Computed values

* As1 Bi1 Hf1 (P4/nmm, #129): hybrid DFT (HSE06) cell volume per atom 23.7 A^3/atom
* La2 P1 Ru1 (Amm2, #38): PET-OMAD-S (machine-learned potential) (remark: doubtful: it relaxed to a cell whose proportions differ from the given one's by over 8%) cell volume per atom 23.5 A^3/atom
* In3Ga2B2As7 (R3m): DFT (r2SCAN) cell volume per atom 22.6 A^3/atom
* 3R-WS2 (R3m, #160): rev-vdW-DF2 cell volume per atom 18.0 A^3/atom [experimental value: volume 17.74 Å³/atom (diffraction)]
* Au2 Hf1 Rh1 (P4/mmm, #123): hybrid DFT (HSE06) cell volume per atom 16.9 A^3/atom
* Ag1 Cu3 Mg1 Sc1 (R3m, #160): DFT (PBEsol) cell volume per atom 15.2 A^3/atom
* BaSnSeTe (Pmm2): DFT (r2SCAN) cell volume per atom 37.7 A^3/atom
* ordered In0.5Ga0.5P0.25Sb0.75 (P3m1, #156): DFT (PBEsol) cell volume per atom 29.3 A^3/atom
* Bi1 Cu2 In1 (Pm, #6), at 8 GPa: PET-OMat-S (machine-learned potential) cell volume per atom 18.0 A^3/atom
* TaNb3As2P2 (Cm), -3.6% biaxial strain in the (001) plane: DFT (PBEsol) cell volume per atom 15.7 A^3/atom
* Br3 Ca3 P1 (Pm-3m, #221), -0.5% uniaxial strain along [001]: DFT-LDA cell volume per atom 26.5 A^3/atom
* cristobalite-type PNO (I212121, #24): PET-OMAD-S (machine-learned potential) cell volume per atom 12.7 A^3/atom
* AlB2N3 (P3m1), at 5 GPa: PET-OMat-S (machine-learned potential) cell volume per atom 7.4 A^3/atom
* Sc2SbBi (P63/mmc), at 1.5 GPa: DFT-LDA cell volume per atom 24.2 A^3/atom
* Co1 Cr1 Fe1 Si1 (F-43m, #216): DFT (r2SCAN) (remark: doubtful) cell volume per atom 11.3 A^3/atom
* Mn1 V2 (I4/mmm, #139): PET-OMat-S (machine-learned potential) cell volume per atom 12.3 A^3/atom